DFT results

compound  symmetry  case  theory  remark  result  measured
Ta3Ru2In3  P-62m  -  PET-MAD-S 1.6 (machine-learned potential)  -  wavenumber of the lowest-lying optical phonon at the Brillouin zone centre (negative if imaginary) 61.78 cm⁻¹  -
niobium chromium carbide (NbCr2C2)  R-3m, #166  -  SevenNet-l3i5 (machine-learned potential)  -  average volume per atom 10.6 A^3/atom  -
AlGa3As3Sb  R3m, #160  +1.2% [0001]/[1-100] shear strain  PET-OMat-S+D3(BJ) (machine-learned potential)  without LO-TO splitting  highest Γ-point phonon frequency 344 cm⁻¹  -
Ba2Pb2P2O  I4/mmm  -  GAM  -  single-crystal elastic constant C44 18.85 GPa; isotropic Poisson ratio (VRH) 0.262; speed of sound (longitudinal, polycrystalline) 3.437 km s⁻¹; polycrystalline transverse sound velocity 1.952 km s⁻¹; Debye temperature ΘD from the average sound velocity 208.5 K  -
calcium ferrite-type CaAl2O4  Pnma  -  DFT (r2SCAN)  -  formation enthalpy -3.30 eV atom⁻¹  CaAl2O4 (P21/c): formation enthalpy = -2327 kJ/mol (298 K)
FrSr2F5  I4/mmm  -  r2SCAN+SOC  -  electron band mass 0.48 m_e  -
B4AlSb3As2  Imm2, #44  -  SCAN+rVV10  -  calculated E_gap 0.00 eV  -
Zr4SSe7  P3m1, #156  -  MACE-MPA-0 (machine-learned potential)  doubtful: it includes the strain energy of another functional's geometry  formation enthalpy -1.35 eV atom⁻¹  -
hexagonal diamond tin  -  -  DFT (r2SCAN)  -  average volume per atom 35.4 A^3/atom  Sn (I41/amd): volume = 27.05 Å³/atom (diffraction)
strontium magnesium arsenide (SrMg5As4)  P-3m1, #164  -  DFT (r2SCAN)  -  incompressibility 56 GPa  -
SnGeO4  Cmmm  -  DFT (LDA)  -  average volume per atom 10.5 A^3/atom  -
TiHg intermetallic  P4/nmm, #129  -  AM05  without LO-TO splitting  highest Γ-point phonon frequency 251 cm⁻¹  -
scandium zinc rhodium oxide (ScZnRhO4)  Imma, #74  -  DFT (r2SCAN)  -  calculated Eg (direct) 1.156 eV  -
tantalum molybdenum nitride (Ta2MoN3)  R32, #155  -  r2SCAN-L  -  calculated E_gap 0.00 eV  -
lanthanum scandium selenide (LaScSe2)  R3m, #160  keeping the YScSe2 lattice  hybrid DFT (HSE06)  -  near-Fermi-level density of states (DOS, window half-width ≈ 0.2 eV) 0.232 states/eV per atom; average vF 3.799 10⁵ m/s  -
silver tetrachloroaurate  C2/c, #15  (001) in-plane biaxial strain of -2%  r2SCAN+D3(BJ)-ATM+SOC  -  average volume per atom 24.2 A^3/atom  unstrained AgAuCl4 (C2/c): volume = 24.88 Å³/atom (diffraction)
TiRuRhMg intermetallic  F-43m, #216  -  DFT (PBEsol)  -  incompressibility 182 GPa  -
Mg2CdSSe2  Imm2, #44  -  DFT (r2SCAN)  -  average volume per atom 25.9 A^3/atom  -
ilmenite lithium niobate  -  -  HISS  without LO-TO splitting  highest Γ-point phonon frequency 833 cm⁻¹  highest zone-centre phonon = 738 cm⁻¹ (powder, Raman scattering)
NbAs2  C2/m  +1% biaxial strain in the (001) plane  PET-OMat-S+D3(BJ) (machine-learned potential)  -  average volume per atom 18.0 A^3/atom  unstrained NbAs2 (C2/m): volume = 18.01 Å³/atom (295 K, diffraction)
titanium dioxide  P3_221, #154  -  LDA+U  -  calculated E_gap 3.87 eV  TiO2 (TiO2(B)): band gap = 3.0 eV (n-type)
CdMg3STe3  R3m, #160  -  TM  -  average volume per atom 30.5 A^3/atom  -
BiSc3Se4Cl4  Cm, #8  -  HSE06+D3(BJ)  -  formation enthalpy -1.77 eV atom⁻¹  -
hexagonal antiperovskite Ba3NSb  P63/mmc  -  DFT (r2SCAN)  -  formation enthalpy -1.09 eV atom⁻¹  -
barium copper antimonide (BaCuSb)  P-6m2, #187  -  hybrid DFT (HSE06)  -  calculated Eg (direct) 1.221 eV  -
GaN  P42/mnm  -  DFT (LDA)  -  total energy per atom referenced to the wurtzite (B4) structure 66.15 meV/atom  -
silver iodide  Cmme, #67  -  rVV10  -  mass per unit volume 5.643 g cm⁻³; avg. NN distance rNN 2.702 angstrom; unit cell dimension a 5.988 angstrom; lattice parameter b 6.586 angstrom; cell length c 7.006 angstrom; average nearest-neighbor distance at the 6-coordinate Ag site 2.996 angstrom  AgI (phase not stated): density = 5.67 g/cm³ (298 K)
Ta2Mo3 intermetallic  R-3m, #166  keeping the V2Mo3 lattice  DFT (PBEsol)  -  wavenumber of the lowest-lying optical phonon at the Brillouin zone centre (negative if imaginary) 186.6 cm⁻¹  -
SnGe4Si  Imm2, #44  under 3 GPa  DFT (PBEsol)  without LO-TO splitting  highest Γ-point phonon frequency 378 cm⁻¹  -
chalcopyrite CuBS2  -  +1% [110] uniaxial strain  PET-OMat-S (machine-learned potential)  -  average volume per atom 14.3 A^3/atom  -
Sn3Ge3S4Te2  Cm, #8  -  PET-OMAD-S (machine-learned potential)  -  average volume per atom 24.1 A^3/atom  -
GaBa2O3Cl  P4/nmm, #129  keeping the Ba2ScO3Cl lattice  DFT (r2SCAN)  -  wavenumber of the lowest-lying optical phonon at the Brillouin zone centre (negative if imaginary) -129.1 cm⁻¹; average high-frequency dielectric constant 3.978; polarization-averaged long-wavelength refractive index 1.995; refractive index difference ne − no -0.105  -